Calculated properties

In the lab, YTaO4 (P2/c) shows a = 5.109, c = 5.296 Å (powder, synchrotron X-ray diffraction, on the paper's own axes). In the lab, YTaO4 (M' monoclinic, P2/c) shows a density of 7.55 g/cm³ (lightly doped phosphor). DFT-r2SCAN predicts that M'-type yttrium tantalate has a lattice constant a of 5.121 Å, a lattice constant b of 5.465 Å, a lattice constant c of 5.311 Å, a density of 7.507 g/cm³, a mean distance to the nearest neighbour of 1.979 Å and a β of the conventional cell of 96.44 °. DFT-PBEsol gives ordered Sn0.5Ge0.5 (Pmma) ([100] axis strained uniaxially by -0.8%) a lattice constant a of 4.267 Å, a lattice constant b of 4.328 Å, a lattice constant c of 6.174 Å, a density of 5.573 g/cm³, a mean distance to the nearest neighbour of 2.586 Å and a shortest distance from Sn to its first shell of neighbours of 2.646 Å.